Computed values

intermetallic TaWAl10 (P312) | EAM (force field) (remark: without LO-TO splitting) | top zone-centre optical mode 285 cm⁻¹
intermetallic SmNiFeGa2 (I-4m2) | MACE-MPA-0 (machine-learned potential) (remark: not the ground state; without LO-TO splitting) | top zone-centre optical mode 220 cm⁻¹
AuZnAl (F-43m) | SevenNet-l3i5 (machine-learned potential) (remark: without LO-TO splitting) | top zone-centre optical mode 187 cm⁻¹
HfSiO4 (F-43m) | PBE (remark: without LO-TO splitting) | top zone-centre optical mode 1055 cm⁻¹ [measured: HfSiO4 (I41/amd): highest zone-centre phonon = 1022 cm⁻¹ (powder, Raman spectroscopy)]
scandium thallium sulfide (ScTlS2) (P6_3/mmc) | r²SCAN (remark: without LO-TO splitting) | top zone-centre optical mode 367 cm⁻¹
B1 LiCl | PBE (remark: without LO-TO splitting) | top zone-centre optical mode 168 cm⁻¹ [measured: LiCl (Fm-3m): highest zone-centre phonon = 201 cm⁻¹ (film, far-infrared transmission)]
YInN2 (P4/nmm), -0.75% biaxial strain in the (001) plane | PBE (remark: without LO-TO splitting) | top zone-centre optical mode 567 cm⁻¹
ordered Mg0.5Zn0.5Se (R-3m), +2% uniaxial strain along [0001], other dimensions held | PBE (remark: without LO-TO splitting) | top zone-centre optical mode 252 cm⁻¹